RuGa2 (Fddd), +2.25% biaxial strain in the (001) plane by r2SCAN meta-GGA => atomic volume 14 Å³/atom
Au2InSb (R-3m, no. 166), +0.8% uniaxial strain along [1-100] by r²SCAN+SOC => atomic volume 23 Å³/atom
Bi2Sb4O8Te (P-1) by BEEF-vdW => atomic volume 23 Å³/atom
AlGa2NSb2 (P3m1, no. 156) by optB88-vdW => atomic volume 24 Å³/atom
CLaO (C2/m, no. 12) by r2SCAN meta-GGA => atomic volume 17 Å³/atom
SSe2Sr3 (P-3m1, no. 164), +1% uniaxial strain along [1-100] by optB86b-vdW => atomic volume 29 Å³/atom
Al2Mo2Ti (P4/mbm, no. 127) by SCAN => atomic volume 15 Å³/atom
Pd2SrZr (P4/mmm, no. 123) by SevenNet-l3i5 (machine-learned potential) => atomic volume 22 Å³/atom
barium disulfide (BaS2) (Immm, no. 71) by MACE-MPA-0 (machine-learned potential) => atomic volume 32 Å³/atom [measured: BaS2 (C2/c): volume = 29.04 Å³/atom (diffraction)]
AlCuNiTi (F-43m, no. 216) by SCAN+rVV10 => atomic volume 13 Å³/atom
BeZnS2 (R3m), +1.6% biaxial strain in the (0001) plane by MS2 => atomic volume 17 Å³/atom
In2AlP2As (I-4m2), at 3 GPa by GFN1-xTB (tight binding) => atomic volume 24 Å³/atom
IrO2 (Pa-3) by DFT (PBEsol) => atomic volume 10 Å³/atom [measured: IrO2 (P42/mnm): volume = 10.68 Å³/atom (diffraction)]
ordered Ba2Se0.5S2.5 (Cm, no. 8) by PET-OMAD-S (machine-learned potential) => atomic volume 29 Å³/atom
aluminum antimonide (AlSb) (P63/mmc, no. 194) by HSE06 hybrid DFT => atomic volume 23 Å³/atom [measured: AlSb (F-43m): volume = 28.86 Å³/atom (diffraction)]
iron(II) sulfide (FeS) (P4/nmm, no. 129), -1% uniaxial strain along [100] by DFT-LDA => atomic volume 15 Å³/atom [measured: unstrained FeS (P4/nmm): volume = 16.98 Å³/atom (diffraction)]
indium monosulfide (InS) (Pnnm, no. 58), -0.5% biaxial strain in the (001) plane by PBEsol+D3 (remark: doubtful: it relaxed to a cell whose proportions differ from the given one's by over 8%) => atomic volume 22 Å³/atom [measured: unstrained InS (Pnnm): volume = 23.29 Å³/atom (diffraction)]
Cl2HgI2Pb2 (Cm, no. 8) by r²SCAN+rVV10+SOC => atomic volume 37 Å³/atom
Al5As3InP3 (P3m1, no. 156), -3% biaxial strain in the (0001) plane by GFN1-xTB (tight binding) => atomic volume 21 Å³/atom
CdHgSTe (Cm, no. 8) by Stillinger-Weber (force field) => atomic volume 29 Å³/atom
Al2NP (Pmn21, no. 31), -1.5% biaxial strain in the (001) plane by TPSS => atomic volume 14 Å³/atom
cesium azide (CsN3) (P4/mmm, no. 123) by MS0 => atomic volume 23 Å³/atom
AgRuZn2 (P4/mmm, no. 123) by r²SCAN+SOC => atomic volume 14 Å³/atom
magnesium hexafluorostannate (MgSnF6) (P312, no. 149) by r²SCAN+D3(BJ) => atomic volume 12 Å³/atom
HgMgSeTe3Zn2 (Pm, no. 6) by HSE06 hybrid DFT => atomic volume 30 Å³/atom
MnP-type WP (Pnma), -2% biaxial strain in the (010) plane by DFT (PBEsol) => atomic volume 14 Å³/atom [measured: unstrained WP (Pnma): volume = 14.39 Å³/atom (diffraction)]
MgS2Se3Zn4 (R3m, no. 160) by DFT (PBEsol) => atomic volume 22 Å³/atom
KRbS (F-43m, no. 216) by PET-OMat-S (machine-learned potential) => atomic volume 38 Å³/atom
AsTeTi (C2/m, no. 12) by DFT (PBEsol) (remark: doubtful: it relaxed to a cell whose proportions differ from the given one's by over 8%) => atomic volume 20 Å³/atom [measured: AsTeTi (Immm): volume = 20.00 Å³/atom (153 K, diffraction)]
CaNb2O6 (C2/m), +1% biaxial strain in the (001) plane by HSEsol => atomic volume 14 Å³/atom [measured: unstrained CaNb2O6 (Pbcn): volume = 12.41 Å³/atom (diffraction)]
AgAl3Zr4 (I4/mmm, no. 139) by r²SCAN+D3(BJ)-ATM => atomic volume 19 Å³/atom
2H delafossite silver aluminate by r2SCAN meta-GGA => atomic volume 11 Å³/atom [measured: volume = 11.09 Å³/atom (diffraction)]